{"compound": "CdSn5O6", "space_group": "Cmm2, no. 35", "method": "rVV10", "lattice constant a [Å]": 5.505, "lattice parameter b [Å]": 16.40, "lattice constant c [Å]": 4.821, "density [g/cm3]": 6.120, "nearest-neighbor distance averaged over all atoms [Å]": 2.230}
{"compound": "NiCu2", "space_group": "I4/mmm, no. 139", "method": "PBE", "atomic volume [Å³/atom]": 11.5}
{"compound": "MgZnHfSnO6", "space_group": "R3", "system": "-1.2% uniaxial strain along [0001]", "method": "SCAN", "calculated band gap [eV]": 3.79}
{"compound": "YSnGe", "space_group": "Cmcm, no. 63", "system": "at the lattice parameters of YAlGe", "method": "vdW-DF-cx", "electronic DOS in a window of about ±0.2 eV centered on the Fermi energy [states/eV per atom]": 0.404}
{"compound": "WZrS3Se", "system": "ultrathin sheet", "method": "HSE06", "calculated band gap [eV]": 0.00}
{"compound": "GeSi7C8", "space_group": "R3m, no. 160", "system": "+0.8% isotropic strain within the (0001) plane", "method": "PBE", "m_h* (harmonic average over directions) [m_e]": 0.625, "energy relative to the unstrained structure [meV/atom]": 2.358, "mean biaxial stress (tension positive) [GPa]": 4.341}
{"compound": "As4P3I3", "system": "sheet, +1% biaxial strain in its plane", "method": "PBE", "nearest-neighbor distance averaged over all atoms [Å]": 2.545, "separation of the outermost nuclei along the surface normal [Å]": 6.081, "d_min(P–first shell) [Å]": 2.295, "maximum distance from P to its first-shell neighbors [Å]": 2.615}
{"compound": "Ce2ZrS6", "space_group": "P-3m1, no. 164", "method": "SevenNet-0 (machine-learned potential)", "atomic volume [Å³/atom]": 22.6}
{"compound": "ScTaO4 (scandium tantalate)", "space_group": "I-4m2, no. 119", "method": "PBE", "ΔH_f [eV/atom]": -3.20}
{"compound": "Cs2PbSe3", "space_group": "C2/m, no. 12", "system": "6 GPa", "method": "PBEsol", "remark": "doubtful: the gap is so narrow that the bands may be crossed or inverted", "calculated lowest direct bandgap [eV]": 0.189}
{"compound": "GeSe (germanium selenide)", "system": "ultrathin sheet, +0.75% uniaxial strain along the shortest lattice vector", "method": "PBE", "CBM depth below vacuum [eV]": 3.43}
{"compound": "Ni (nickel)", "space_group": "Im-3m, no. 229", "system": "4.5 GPa", "method": "WC", "net spin moment [μB per atom]": 0.49, "experimental value": "Ni (bcc, Im-3m): saturation moment per atom = 0.52 μB (film under 3.5 nm thick on GaAs(001))"}
{"compound": "SnGe3Si12", "space_group": "Cm", "system": "+2.4% biaxial strain in the (100) plane, other dimensions held", "method": "PBEsol", "remark": "doubtful: the gap is so narrow that the bands may be inverted", "m_h* (harmonic average over directions) [m_e]": 0.181}
{"compound": "wurtzite SiGe", "space_group": "P63mc", "method": "HSE06", "calculated band gap [eV]": 0.96, "experimental value": "Si0.5Ge0.5 (alloy, amorphous): optical gap = 1.45 eV (film, hydrogenated a-Si,Ge:H, about 50 at.% Ge, glow discharge, Tauc plot)"}
{"compound": "NaCrSe2", "space_group": "R-3m, no. 166", "method": "r2SCAN", "m_h* (harmonic average over directions) [m_e]": 0.693, "maximum spin magnetic moment on a single atom [Bohr magnetons]": 3.138, "experimental value": "ordered moment = 2.36 μB (for Cr, powder neutron diffraction)"}
{"compound": "AlGa5P6", "space_group": "Cm", "system": "-1% biaxial strain in the (100) plane", "method": "GLLB-SC", "calculated band gap [eV]": 2.58}
{"compound": "anatase-type zirconia", "system": "+2% isotropic strain within the (001) plane", "method": "PBEsol", "lattice constant a [Å]": 4.081, "lattice constant c [Å]": 10.40, "density [g/cm3]": 4.725, "nearest-neighbor distance averaged over all atoms [Å]": 2.095, "d_min(Zr–first shell) [Å]": 2.095, "maximum distance from Zr to its first-shell neighbors [Å]": 2.128, "experimental value": "unstrained ZrO2 (phase not stated): density = 6.1 g/cm³ (ceramic, approximate value)"}
{"compound": "Li2TaSbO6", "space_group": "R3, no. 146", "method": "PBEsol", "remark": "without LO-TO splitting", "highest Γ-point phonon frequency [cm⁻¹]": 847}
{"compound": "Cs2PdF6", "space_group": "Fm-3m", "system": "+2% uniaxial strain along [111]", "method": "r2SCAN", "lattice constant a [Å]": 9.009, "density [g/cm3]": 4.418, "nearest-neighbor distance averaged over all atoms [Å]": 2.203, "d_min(Pd–first shell) [Å]": 1.925, "maximum distance from Pd to its first-shell neighbors [Å]": 1.925, "mean ε_trans [%]": -0.592, "experimental value": "unstrained Cs2PdF6 (cubic, Fm-3m): a = 9 Å (X-ray powder diffraction)"}
{"compound": "ZrSiO4 (zirconium silicate)", "space_group": "P21, no. 4", "method": "r2SCAN", "atomic volume [Å³/atom]": 10.0, "experimental value": "ZrSiO4 (I41/amd): volume = 10.91 Å³/atom (diffraction)"}
{"compound": "CuRh2O4", "space_group": "Fd-3m, no. 227", "system": "uniaxial strain ∥ [110]: +1.5%", "method": "PBE", "maximum spin magnetic moment on a single atom [Bohr magnetons]": 0.248, "experimental value": "unstrained CuRh2O4 (tetragonally distorted spinel, I41/amd): ordered moment = 0.56 μB (powder, for Cu, 4 K, neutron scattering)"}
{"compound": "Al8Se5S3", "space_group": "P3m1, no. 156", "method": "LDA", "remark": "doubtful: it includes the strain energy of another functional's geometry", "ΔH_f [eV/atom]": -0.81}
{"compound": "NiSi2 (nickel disilicide)", "space_group": "Fm-3m, no. 225", "method": "r2SCAN", "remark": "without LO-TO splitting", "highest Γ-point phonon frequency [cm⁻¹]": 333}
{"compound": "NaLiPdH4", "space_group": "I-4m2, no. 119", "method": "LDA", "electron effective mass m* [m_e]": 0.39}